YAg₂BiSe₄ (C2/m, No. 12)
functional: HSE06
theoretical least direct gap: 1.58 eV

I6BrCl (P-1)
functional: HSE06
theoretical least direct gap: 1.85 eV

TlCu₂O₂ (Imma, No. 74)
functional: HSE06+D3
theoretical least direct gap: 2.15 eV
density: 8.33 g/cm³

Be3N2 (P63/mmc)
functional: PBE
theoretical least direct gap: 4.73 eV
lab value: Be3N2 (Ia-3): band gap 3.8 eV (film, ellipsometry)

Cs₃AuPb₄ (P-4m2, No. 115)
functional: HSE06
theoretical least direct gap: 0.79 eV

SrCd₂TeO₆ (P-1, No. 2)
functional: HSE06
theoretical least direct gap: 2.77 eV

Li₃AsSe₄ (I-42m, No. 121)
functional: r2SCAN
theoretical least direct gap: 1.75 eV

NaFePt₂O₆ (P2₁/m, No. 11)
functional: r²SCAN+U
theoretical least direct gap: 1.38 eV

Fe₂O(AsO₄) (I4₁md, No. 109)
functional: r²SCAN+U
theoretical least direct gap: 0.54 eV

AgMnP2S6 (C2)
functional: HSE06
theoretical least direct gap: 0.50 eV

Li₂MgO₂ (Fdd2, No. 43)
functional: r²SCANh
theoretical least direct gap: 5.63 eV
density: 2.38 g/cm³
energy above competing phases: 118 meV/atom

double perovskite Cs₂CuSbCl₆
functional: HSE06
theoretical least direct gap: 2.83 eV

K₂MnI₄ (P2₁/m, No. 11)
functional: r²SCAN+U+rVV10
theoretical least direct gap: 3.83 eV

NaCrZrF7 (Cmcm)
functional: r²SCAN+U
theoretical least direct gap: 2.10 eV

HoHSe (P-6m2, No. 187)
functional: HSE06
remark: 4f levels left out
theoretical least direct gap: 2.82 eV

LiTaOF₄ (C2/m, No. 12)
functional: HSE06
theoretical least direct gap: 6.15 eV

Ag₂YScO₄ (C2/m, No. 12)
functional: PBE
theoretical least direct gap: 2.28 eV

CaBe(OH)4 (Fdd2)
functional: r²SCAN+rVV10
theoretical least direct gap: 4.71 eV

AgCuO2 (C2/m)
functional: HSE06
theoretical least direct gap: 1.20 eV

Na₆Pt₃H₁₀ (Fmmm, No. 69)
functional: HSE06
theoretical least direct gap: 1.20 eV

Li6BN3 (R-3c)
functional: PBE
theoretical least direct gap: 1.04 eV

O1-cobalt dioxide
functional: r2SCAN
theoretical least direct gap: 0.30 eV

Bi₄TaO₈Cl (P4/mmm, No. 123)
functional: HSE06
theoretical least direct gap: 2.83 eV

LuHfTaO6 (C2/c)
functional: HSE06
theoretical least direct gap: 5.78 eV
density: 9.97 g/cm³
energy above competing phases: 35 meV/atom